Simulation summary

Fe2MnSi (Fm-3m)
functional: r²SCAN+rVV10
volume: 10.7 A^3/atom
experiment: volume 10.92 Å³/atom (diffraction)

C54 titanium disilicide
functional: optB86b-vdW
G (polycrystalline average): 113 GPa
polycrystalline Young's modulus E: 269 GPa
ν (polycrystalline): 0.189
C11: 311 GPa
C12: 28.6 GPa
C13: 85.1 GPa
experiment: shear modulus 116.9 GPa (single crystal, Hill average of Nakamura's measured elastic constants), Young's modulus 258.9 GPa (293 K), Poisson's ratio 0.24

CdP₄ (cadmium tetraphosphide) (P2₁/c)
functional: hybrid DFT (HSE06)
volume: 20.6 A^3/atom
experiment: volume 20.67 Å³/atom (diffraction)

antiperovskite MgNi₃C
functional: r²SCAN+rVV10
spin magnetic moment of Ni: 0.16 μB

neodymium telluride (Nd₃Te₄) (I4̄3d), based on the r²SCAN-rVV10 crystal structure
functional: hybrid DFT (HSE06)
remark: 4f levels left out
calculated bandgap: 0.00 eV

CaF2 (Fm-3m)
functional: SCAN
zone-center TO phonon frequency: 268 cm⁻¹
experiment: zone-centre TO phonon 266 cm⁻¹ (fluorite, 298 K)

MgIn2S4 (Imma)
functional: revPBE+D3
G (polycrystalline average): 25.7 GPa
polycrystalline Young's modulus E: 69.0 GPa
ν (polycrystalline): 0.343

Li₂O (lithium oxide) (Fm3̄m)
functional: optB86b-vdW
G (polycrystalline average): 71.5 GPa
polycrystalline Young's modulus E: 166 GPa
ν (polycrystalline): 0.162
C11: 206 GPa
C12: 19.7 GPa
C13: 19.7 GPa
experiment: Young's modulus 140 GPa (ceramic), C11 216 GPa, C12 21.5 GPa (300 K, inelastic neutron scattering)

scheelite-type barium molybdate (I4₁/a)
functional: DFT (r2SCAN)
C33: 86.0 GPa
C44: 28.6 GPa
C66: 34.0 GPa

β-dimolybdenum nitride
functional: vdW-DF3-opt2
G (polycrystalline average): 100 GPa
polycrystalline Young's modulus E: 272 GPa
ν (polycrystalline): 0.355
C11: 574 GPa
C12: 151 GPa
C13: 242 GPa
experiment: Mo2N (fcc, Fm-3m): Young's modulus 401 GPa (film, nanoindentation)

L12 NbRh₃
functional: OFR2
E_f: -0.55 eV atom⁻¹

h-lutetium manganite (P6₃cm)
functional: r²SCAN+U
magnetization M: 0.27 μB per atom